FeN2V [R-3m] was studied in MACE-MPA-0 (machine-learned potential) (remark: doubtful: it relaxed to a cell whose proportions differ from the given one's by over 8%), where its shear modulus (Hill average) equals 46.79 GPa, its Young's modulus (Hill average) equals 132.7 GPa, its elastic constant C11 equals 329.8 GPa, its elastic constant C12 equals 263.9 GPa, its elastic constant C13 equals 231.3 GPa and its elastic constant C33 equals 315.9 GPa.

CoTe2Zn [P-4m2] (cell parameters taken from MnZnTe2) was studied in r2SCAN, where its net magnetic moment equals 0.0 μB per atom.

Hf3O8Zr [Amm2] was studied in HSEsol, where its theoretical smallest direct gap equals 6.108 eV.

Within LDA, AuHf3Zn2 [P-3m1] is found to have a density of states within about 0.2 eV of the Fermi level of 0.966 states/eV per atom.

O3PdSr2 [Immm] (-1% [001] uniaxial strain) was studied in PET-OMat-S+D3(BJ) (machine-learned potential) (remark: without LO-TO splitting), where its highest zone-center phonon frequency equals 618 cm⁻¹.

Within WC, Bi2Mg2Sr [P-3m1] (remark: doubtful: it includes the strain energy of another functional's geometry) is found to have a formation energy of -0.6 eV per atom.

Within LDA, CCo2S [Pmn21] (-1.5% biaxial strain in (010), no Poisson relaxation) is found to have a density of states within about 0.2 eV of the Fermi level of 0.735 states/eV per atom.

Al2NP [Pmn21] was studied in PBEsol, where its formation energy equals -0.8 eV per atom.

Within PBEsol, AgCuNi [P3m1] is found to have a formation energy of 0.2 eV per atom.

B2PbSc2Se7 [R32] was studied in MACE-MPA-0 (machine-learned potential), where its lowest optical phonon at the zone centre (negative if imaginary) equals -27.05 cm⁻¹.

Hg2SeTe [R3m] was studied in LDA (remark: doubtful), where its shear modulus (Hill average) equals 12.41 GPa, its Young's modulus (Hill average) equals 34.69 GPa, its elastic constant C11 equals 77.92 GPa, its elastic constant C33 equals 84.19 GPa, its elastic constant C44 equals 10.87 GPa and its transverse speed of sound in a polycrystal equals 1.235 km/s.

silicon carbide (SiC) [P63/mmc] was studied in GFN1-xTB (tight binding), where its energy relative to the R3m structure equals 853.0 meV/atom.

CdZnTe2 [P-4m2] (+2.4% biaxial strain in the (110) plane) was studied in PBE, where its volume equals 33 Å³ per atom.

Within r2SCAN, C15 ZrV2 [Fd-3m] (-3.6% biaxial strain in the (001) plane) is found to have a volume of 16 Å³ per atom. In the lab, unstrained ZrV2 (Fd-3m) shows a volume of 17.01 Å³/atom (diffraction).

CNTa2 [P3m1] (-3% biaxial strain in (0001), no Poisson relaxation) was studied in rev-vdW-DF2, where its density of states within about 0.2 eV of the Fermi level equals 0.533 states/eV per atom and its mean Fermi velocity equals 3.861 10⁵ m/s.

Within PBE, a sheet of MoSSe3Te2W2 is found to have a lattice constant a of 3.374 Å, a lattice constant b of 17.43 Å, a mean distance to the nearest neighbour of 2.544 Å, a height between the outermost atoms of 3.893 Å, a shortest distance from Se to its first shell of neighbours of 2.538 Å and a longest distance from Se to its first shell of neighbours of 2.560 Å.

Al2LaLuO6 [P4/mmm] (external pressure of 3 GPa) was studied in PBEsol, where its volume equals 10 Å³ per atom.

trigonal barium disilicide was studied in PBE, where its density of states within about 0.2 eV of the Fermi level equals 0.327 states/eV per atom and its mean Fermi velocity equals 5.454 10⁵ m/s.

AlGa3P4 [P3m1] (cell parameters taken from Ga3AlAs4) was studied in HSE06@PBE, where its theoretical band gap equals 1.8 eV.

Within SevenNet-0 (machine-learned potential), Ba3SSi [Pm-3m] is found to have a formation energy of -0.7 eV per atom.

Within PET-OMat-S (machine-learned potential), WP [P-6m2] (-3% biaxial strain in the (0001) plane) is found to have a volume of 14 Å³ per atom. When unstrained WP (Pnma) is measured, the volume is 14.39 Å³/atom (diffraction).

Co3GeRuSi3 [R3] (ε_biax = -0.75% in the (0001) plane) was studied in PBEsol, where its net magnetic moment equals 0.1 μB per atom.

Within PBE+D3(BJ), ReS3TaTe [P3m1] is found to have a density of 8.662 g/cm³, a mean distance to the nearest neighbour of 2.479 Å, a lattice constant a of 3.278 Å, a lattice constant c of 12.17 Å and a mean distance from the Re site to its 3 nearest neighbours of 2.372 Å.

GeZrO4 [P-4m2] was studied in PBE, where its mean electron effective mass equals 0.26 electron masses.